Calculated properties

With PBE+D3(BJ), we obtain for In₈Te₃Se₃S₂ (P3m1, no. 156) an atomic volume of 30.5 Å³/atom.

With PW91, we obtain for matlockite (PbFCl) (P4/nmm, no. 129) an atomic volume of 20.8 Å³/atom. Experimentally, it has a volume of 20.40 Å³/atom (diffraction).

With PET-OMat-S (machine-learned potential), we obtain for Hf₆NiSb₂ (P-62m, no. 189) (biaxially strained by +1% in the (0001) plane) an atomic volume of 21.0 Å³/atom.

Calculations on CsK₂ScV₂O₈ (P-3m1, no. 164) (-1% uniaxial strain parallel to [11-20]) with PET-OMat-S+D3(BJ) (machine-learned potential) yield an atomic volume of 16.2 Å³/atom.

With PET-OMat-S (machine-learned potential), we obtain for KHgCO₃F (P-6m2, no. 187) an atomic volume of 15.5 Å³/atom.

Calculations on Co₃PtPd₈Ni₄ (R3m, no. 160) (at a pressure of 4 GPa) with GGA-PBEsol yield an atomic volume of 12.8 Å³/atom.

Calculations on CdHgSe₂ (P-4m2, no. 115) (at a pressure of 2 GPa) with LDA yield an atomic volume of 26.7 Å³/atom.

With PET-MAD-S 1.6 (machine-learned potential), we obtain for Ba3SrTa2O9 (P-3m1) (-1.6% biaxial strain in the (11-20) plane) an atomic volume of 15.2 Å³/atom. In the lab, unstrained Ba3SrTa2O9 (P63/mmc) shows a volume of 16.34 Å³/atom (diffraction).

With GGA-PBE, we obtain for Pd₄Se (P-42₁c, no. 114) (+1% uniaxial strain parallel to [001]) an atomic volume of 16.2 Å³/atom.

Calculations on 1T-VTe₂ with PBE+D3(BJ) yield an atomic volume of 23.4 Å³/atom. In experiments on VTe2 (C2/m), the volume is 24.47 Å³/atom (diffraction).

With GGA-PBEsol, we obtain for AlRe₃ (R-3m, no. 166) an atomic volume of 14.4 Å³/atom.

With GGA-PBEsol, we obtain for Ni₄GeSi₃ (R3, no. 146) (biaxially strained by +1% in the (0001) plane) an atomic volume of 11.6 Å³/atom.

Calculations on AgLiO (P4/mmm, no. 123) with GGA-PBEsol yield an atomic volume of 11.9 Å³/atom.

Calculations on Pb2SnSe3 (Immm) with r²SCAN yield an atomic volume of 28.8 Å³/atom.

With GGA-PBEsol, we obtain for TaNbRu2 (P4/mmm) an atomic volume of 15.6 Å³/atom.

With GGA-PBEsol, we obtain for Au2CuSn3 (C2/m) an atomic volume of 21.1 Å³/atom.

Calculations on YbPd2Pb2 (I4/mmm) (at 4.5 GPa) with r²SCAN yield an atomic volume of 23.4 Å³/atom.

Calculations on AlSb (Cmcm, no. 63) with revPBE yield an atomic volume of 24.8 Å³/atom. Experimentally, AlSb (F-43m) has a volume of 28.86 Å³/atom (diffraction).

Calculations on Ni₂CuAl (P3m1, no. 156) with PET-OMat-S (machine-learned potential) yield an atomic volume of 11.6 Å³/atom.

With PBEsol+D3, we obtain for SnMgO₂ (P4mm, no. 99) (at a pressure of 4 GPa) (remark: doubtful: it relaxed to a cell whose proportions differ from the given one's by over 8%) an atomic volume of 14.9 Å³/atom.

With r²SCAN, we obtain for Rb2SnBr4Cl2 (I4/mmm) an atomic volume of 32.7 Å³/atom.

With GGA-PBE, we obtain for BaHfS₃ (P6₃/mmc, no. 194) an atomic volume of 25.7 Å³/atom.

With rev-vdW-DF2, we obtain for SnSiS₂F₂ (Pmn2₁, no. 31) an atomic volume of 20.5 Å³/atom.

With GGA-PBE, we obtain for ScAg₂Mg (Fm-3m, no. 225) (biaxially strained by -2.4% in the (110) plane) an atomic volume of 18.7 Å³/atom.

Calculations on TiV₂NbO₈ (Cmmm, no. 65) with PET-OMat-S (machine-learned potential) yield an atomic volume of 11.1 Å³/atom.

With LDA, we obtain for AuAlTe₂ (P-6m2, no. 187) (at a pressure of 2 GPa) an atomic volume of 27.5 Å³/atom.

Calculations on Ti2Ru4AgAl3 (P4mm) with PET-OMat-S (machine-learned potential) yield an atomic volume of 14.6 Å³/atom.

Calculations on coesite (SiO₂) (biaxially strained by +0.75% in the (001) plane) with GGA-PBEsol yield an atomic volume of 11.7 Å³/atom. Experimentally, unstrained SiO2 (C2/c) has a volume of 11.45 Å³/atom (diffraction).

With GGA-PBE, we obtain for LiHV₂O₆ (R3, no. 146) an atomic volume of 9.0 Å³/atom.

Calculations on CuFeP (P-62m, no. 189) with PET-OMat-S (machine-learned potential) yield an atomic volume of 11.9 Å³/atom.

With GGA-PBE, we obtain for CsInSn₂O₆ (P4/mmm, no. 123) an atomic volume of 14.1 Å³/atom.

Calculations on Hf₂SnSiO₈ (I-4m2, no. 119) (+1.2% uniaxial strain parallel to [110]) with PET-OMAD-S (machine-learned potential) yield an atomic volume of 11.9 Å³/atom.